DFT results

Calculations on AgAlS₂ [Pna2₁] (-1.5% uniaxial deformation along [001]) with HSE12s yield a mean atomic volume of 21.4 Å³ per atom. Measurements on unstrained AgAlS2 (P3m1) find a volume of 18.14 Å³/atom (diffraction).
With rVV10, we obtain for hexagonal MoTe₂ (under +2.25% shear between [11̄00] and [0001]) a strain-induced change in total energy of 0.675 meV/atom and a shearing stress of 0.359 GPa.
With LDA, we obtain for Ba2Lu2O5 [C2/m] a calculated minimum direct energy gap of 3.054 eV.
Calculations on Cu3AuSn6 [R-3m] with PET-OMat-S (machine-learned potential) yield a lowest optical-branch frequency at the BZ center (negative for an imaginary mode) of 36.10 cm⁻¹.
With MS-PBEl, we obtain for V₆AlSn [R3̄] a density of states N(E) averaged over approximately EF ± 0.4 eV of 1.376 states/eV per atom.
Calculations on TaFePt2 [I4/mmm] (spins up-up-down) with r2SCAN (remark: doubtful: the average over energy may be far from the value at the Fermi level itself, and can even change the other way) yield a density of states N(E) averaged over approximately EF ± 0.4 eV of 0.528 states/eV per atom.
With r2SCAN, we obtain for Mg₂Sc₆O [Fm3̄m] (1.5 GPa) a calculated electronic band gap of 0.00 eV.
Calculations on GeC [R3m] with PBEsol+D3(BJ) (remark: doubtful: it includes the strain energy of another functional's geometry) yield a formation energy per atom of 0.33 eV atom⁻¹.
Calculations on Hf₅Cd₄Al [P4/mmm] with r2SCAN yield a mean atomic volume of 20.3 Å³ per atom.
With r²SCAN+D3(BJ), we obtain for SbSeCl [Cm] (remark: doubtful: it includes the strain energy of another functional's geometry) a configurational energy (P21/m ordering taken as zero) of -1.482 meV/atom.
With HSE06@PBE, we obtain for KLaSn₂O₆ [P4/mmm] (-1.2% uniaxial deformation along [100]) a calculated minimum direct energy gap of 3.833 eV.
With GLLB-SC, we obtain for PbCdSe₂ [I4̄2d] a hole effective mass mh* harmonically averaged over directions of 1.132 m_e.
With PBEsol, we obtain for YMn₃Al₃GaO₁₂ [R3̄] (spin-parallel state) a lattice parameter a of 10.20 Å, a lattice constant c of 6.229 Å, a crystallographic density Dx of 5.291 g/cm^3 and a mean distance to the closest neighbouring atom of 1.928 Å.
With r2SCAN, we obtain for Ruddlesden–Popper Sr₄Cr₃O₁₀ (+0.8% equibiaxial strain in (001)) (remark: not the ground state) a (001) out-of-plane strain of -1.815 %.
With GFN1-xTB (tight binding), we obtain for TiPt₇ [I4/mmm] (+1% equibiaxial strain in (001)) a mean atomic volume of 16.9 Å³ per atom.
With r2SCAN, we obtain for In₃Al₂N₃Sb₂ [Imm2] a mean atomic volume of 19.6 Å³ per atom.
With r2SCAN, we obtain for AuCu₃Sn₄ [P3̄m1] (-1% uniaxial deformation along [112̄0]) a density of states N(E) averaged over approximately EF ± 0.2 eV of 0.311 states/eV per atom, a strain-induced change in total energy of 0.349 meV/atom and a σ (uniaxial, tension positive) of -0.625 GPa.
With r2SCAN, we obtain for CuGeSbSe [R3m] a crystallographic density Dx of 5.718 g/cm^3, a mean distance to the closest neighbouring atom of 2.444 Å, a lattice parameter a of 4.106 Å, a lattice constant c of 20.11 Å and a mean Sb-site bond distance (CN = 4) of 2.637 Å.
Calculations on PbZn₃SSe₃ [Pmm2] (+0.5% uniaxial deformation along [010]) with HSE06 yield a longest Zn bond length in the first coordination shell of 2.685 Å.
With r2SCAN, we obtain for Ti₂Nb₃Ru₅ [P4/mmm] (2.5 GPa) a relative volume change of -1.010 %.
With r2SCAN, we obtain for In3Al2PSb4 [Cm] a formation energy per atom of -0.28 eV atom⁻¹.
With PBEsol, we obtain for HfZrTi₆Ge₄ [Amm2] a density of states N(E) averaged over approximately EF ± 0.4 eV of 0.914 states/eV per atom.
Calculations on Zn₂PtSn [Cmc2₁] with MACE-MPA-0 (machine-learned potential) yield a Hill-averaged shear modulus GH of 10.20 GPa, a Hill-averaged Young's modulus of 29.37 GPa, a VRH Poisson's ratio of 0.440, a polycrystalline longitudinal sound velocity of 3.070 km/s, a transverse acoustic velocity vT in polycrystalline form of 1.008 km/s and a Debye temperature (elastic) of 129.4 K.
With PBEsol, we obtain for Y₄O₃ [I4/mmm] a mean atomic volume of 15.8 Å³ per atom.
Calculations on Ti₂Ga₃ [Cmcm] with PBEsol yield a crystallographic density Dx of 6.525 g/cm^3, a mean distance to the closest neighbouring atom of 2.568 Å, a lattice parameter a of 2.993 Å, a b lattice parameter of 24.97 Å, a lattice constant c of 4.152 Å and a mean first-shell distance at the Ti site of 2.832 Å.
With r2SCAN, we obtain for LuY₂Fe₉ [R3̄m] a density of states N(E) averaged over approximately EF ± 0.4 eV of 0.732 states/eV per atom, a spin polarization near the Fermi level of -49.46 % and a largest local magnetic moment (spin contribution) of 2.467 μB.
With HSE06, we obtain for Hf₅Ir₄Co [P4/mmm] (remark: not the ground state) a mean atomic volume of 17.3 Å³ per atom.
Calculations on C4H12F4O2S2Pb2 [P-1] (at 4.5 GPa) with LDA yield a calculated electronic band gap of 3.58 eV.
Calculations on Mn2C [Pnnm] (+1.6% uniaxial strain along [010], other dimensions held) with SCAN yield a density of states N(E) averaged over approximately EF ± 0.2 eV of 0.466 states/eV per atom, a spin polarization near the Fermi level of -18.26 % and a largest local magnetic moment (spin contribution) of 2.797 μB.
Calculations on TiFe₄Ir [F4̄3m] (-1.2% uniaxial deformation along [001]) with r2SCAN (remark: doubtful) yield a calculated electronic band gap of 0.00 eV.
With PBEsol, we obtain for Li₇Nb₁₂O₂₄ [P1̄] a Debye temperature (elastic) of 519.3 K.
With MS2, we obtain for SrCu2GeS4 [P3221] a calculated minimum direct energy gap of 1.419 eV.